## ZB InP, Pd_In center, 1 in every 16 substituted
r2SCAN results
lattice constant a: 5.874 Å
mean distance from the doped site to its 4 nearest neighbours: 2.371 Å
change in volume per atom: -1.569 %

## Ge2Si5C (Cm), B substituting for Si (site 4 of 5), 1 in 30
HSE03 results
density of states within about 0.4 eV of the Fermi level: 0.086 states/eV per atom

## RuPdGa2 (110) surface (Fm-3m, #225), d_slab = 8.5 Å
BEEF-vdW results
remark: doubtful: it includes the strain energy of another functional's geometry
surface energy: 1.1 J/m2

## Cd3HgS3Se (Cm, #8)
PBEsol results
lowest optical phonon at the zone centre (negative if imaginary): 29.15 cm⁻¹

## BaHgSe2 (Pmc21, #26)
DD-PBE0 results
calculated widest gap near the Fermi level: 1.722 eV
calculated gap between filled and empty levels: 1.722 eV
measured: band gap 1.56 eV (optical diffuse reflectance spectroscopy)

## InAl2BP4 (R3m, #160), neutral O_i center, 32-site supercell
BLYP results
calculated gap between filled and empty levels: 0.081 eV

## Ti2Co3Al2 (11-20) surface (R3m, #160), d_slab = 5.5 Å
PBEsol results
remark: doubtful: the cells may differ in a second way, such as a distortion that only some of them made, so their differences needn't come from the stated change
work function: 3.6 eV

## YIrBi (P31m, #157), neutral V_Bi center, 27-atom host supercell, chemical potentials taken from the elemental phases
HSE06 results
remark: doubtful: it includes the strain energy of another functional's geometry
formation energy: 2.4 eV

## BaCu2HfSe4 (I222, #23)
PBEsol results
mean electron effective mass: 0.48 m_e

## chalcopyrite AgAlS2, Sb_Ag center, 1 in every 10 substituted
optB86b-vdW results
remark: doubtful
calculated widest gap near the Fermi level: 1.074 eV
measured: undoped AgAlS2 (I-42d): band gap 3.19 eV (single crystal, 300 K, thermoreflectance)

## TiNbSi4 (100) surface (C2/m, #12), d_slab = 6.8 Å
PBEsol results
surface energy: 1.8 J/m2

## CaGe2O5 (P-1, #2)
GW (G₀W₀@r2SCAN) results
onset of strong absorption (10 per μm): 6.241 eV
reflectance at 589 nm: 8.865 %
refractive index at 589 nm: 1.848
extinction coefficient at 589 nm: 0.000
refractive index at 193 nm: 2.180
extinction coefficient at 193 nm: 0.182

## Ga4Al4N7P (Cm, #8), neutral V_Ga center (site 2 of 4), 32-site supercell
PBEsol+SOC results
remark: doubtful: the moment doesn't fit the electron count, so bands are partly filled on this k-mesh
net spin moment of the cell: 1.989 μB
largest spin moment on one atom: 0.395 μB
largest orbital moment on one atom, in size: 0.000 μB

## Ba2Ag2AsSb (P-6m2), (11-20) surface, 9.4 Å film
HISS results
calculated band gap: 1.2 eV

## Zr6FeSi2 (P31m, #157), neutral Fe_Si center, 27-site supercell
PBEsol results
density of states within about 0.4 eV of the Fermi level: 1.048 states/eV per atom

## AlB7N4P4 (Cm, #8), two-dimensional (2D) nanosheet, layer count 2
HSE06+D3(BJ) results
calculated band gap: 0.0 eV